Computed values

NiCoIrSi₆ in I4mm, no. 107 by r2SCAN (remark: doubtful: it includes the strain energy of another functional's geometry) → formation energy -0.45 eV/atom
beta-MoGe₂ in I4/mmm, no. 139 by r2SCAN → lattice constant a 3.319 Å, lattice constant c 8.195 Å, density 8.873 g/cm³, mean distance to the nearest neighbour 2.665 Å, shortest distance from Mo to its first shell of neighbours 2.695 Å, longest distance from Mo to its first shell of neighbours 2.772 Å [experiment: a = 3.313, c = 8.195 Å (β, X-ray diffraction), density = 8.91 g/cm³ (β, MoSi2 type, calculated from X-ray cell)]
MnLi₂P₂O₇ in C2/c, no. 15 by PBE+U → volume 13.3 Å³/atom [experiment: MnLi2P2O7 (P21/c): volume = 11.08 Å³/atom (295 K, diffraction)]
InCuO₂ in R-3m, no. 166, in the CuRhO₂ lattice by GLLB-SC → electron effective mass 0.48 m_e
NbTaK₂O₆ in R3m, no. 160, under 4 GPa by r2SCAN → density 5.936 g/cm³, mean distance to the nearest neighbour 2.099 Å, mean distance from the K site to its 6 nearest neighbours 2.787 Å
NiPt₂Fe in P4/mmm, no. 123, under 4.5 GPa by SevenNet-l3i5 (machine-learned potential) → volume 13.5 Å³/atom
ZnSiN₂ in P3m1, no. 156 by PBEsol → elastic Debye temperature 665.3 K
CaSr in Pm-3m, no. 221 by r2SCAN → calculated band gap 0.00 eV
Ga₅InAs₃Sb₃ in Cm, no. 8 by PBE+D3 → volume 27.7 Å³/atom
Nb₂AsP in Imm2, no. 44, under biaxial strain of -1% in the (001) plane by PBE → longest distance from Nb to its first shell of neighbours 2.627 Å, strain normal to the (001) plane 1.001 %
MgZnGe2O4 in Pm, on the lattice of MgCdGe2O4 by PBE → calculated smallest direct gap 2.548 eV
Nb4Fe5Co3 in P63/mmc by PBE → magnetic moment 0.56 μB/atom
W₄MoGe₃Si₇ in Cm, no. 8 by PBEsol → volume 13.8 Å³/atom
ZrCaO₃ in Pnma, no. 62 by LDA → electron effective mass 0.83 m_e
Mo₃TiS₄Se₄ in Pmm2, no. 25 by rev-vdW-DF2 → formation energy -0.89 eV/atom
Al₅P₂As₂Sb in I-4m2, no. 119, in the Ga₅P₂As₂Sb lattice by SCAN → electron effective mass 0.36 m_e
CsYHgSe3 in Cmcm by TASK → hole mass (harmonic mean over directions) 0.608 m_e
Zn₂SrSb₂ in P-3m1, no. 164, -1.5% uniaxial deformation along [11-20] by PBEsol → calculated band gap 0.00 eV [experiment: unstrained Zn2SrSb2 (P-3m1): band gap = 0.27 eV (polycrystal, thermal gap from the Seebeck maximum)]
21R-SiC, under biaxial strain of +2% in the (0001) plane by PBEsol → volume 10.7 Å³/atom [experiment: unstrained SiC (P3m1): volume = 10.35 Å³/atom (diffraction)]
NbSnS₂Se₂ in P3m1, no. 156, under 8 GPa by LDA → density of states within about 0.2 eV of the Fermi level 0.450 states/eV per atom
GaInO₃ in R-3, no. 148, -2.4% uniaxial deformation along [1-100] by PBE (remark: doubtful) → hole mass (harmonic mean over directions) 1.452 m_e, uniaxial stress, positive in tension -5.144 GPa
cubic AlLaO₃, under biaxial strain of +2% in the (001) plane by optB86b-vdW (remark: without LO-TO splitting) → highest zone-center phonon 714 cm-1
TaScO₄ in Cmmm, no. 65 by LDA → hole mass (harmonic mean over directions) 2.079 m_e
CoNiSi₄ in P4/mmm, no. 123 by SevenNet-0 (machine-learned potential) → volume 13.1 Å³/atom
TiNbN2 in P2/m by PBEsol → density of states within about 0.4 eV of the Fermi level 0.414 states/eV per atom
GaInP₂ in P-4m2, no. 115, in the InGaAs₂ lattice by PBE+D3(BJ) → lowest optical phonon at the zone centre (negative if imaginary) 82.84 cm⁻¹
CuTi in Amm2, no. 38, under uniaxial strain of -3% in the [100] direction, other dimensions fixed by PBE → calculated band gap 0.00 eV
MgO in P4₂/mnm, no. 136, in the ZnO lattice by r2SCAN → shear modulus (Hill average) 41.25 GPa, Young's modulus (Hill average) 110.8 GPa, elastic constant C11 135.2 GPa, elastic constant C12 101.3 GPa, elastic constant C13 97.95 GPa [experiment: unstrained MgO (Fm-3m): shear modulus = 132 GPa (ceramic, 298 K, extrapolated to zero porosity); unstrained MgO (cubic, Fm-3m): Young's modulus = 320 GPa]
LiNaS₂ in P-3m1, no. 164 by PBEsol → density 2.054 g/cm³, mean distance to the nearest neighbour 2.447 Å, lattice constant a 4.222 Å, lattice constant c 19.69 Å
NaKH₄N₂ in Pm, no. 6, under 3 GPa by LDA → electron effective mass 0.39 m_e
CdCaSb in P-62m, no. 189 by PBE+D3(BJ) → volume 27.1 Å³/atom
IrTiSr₂S₆ in I4/m, no. 87, under 1.5 GPa by PBE → volume 20.5 Å³/atom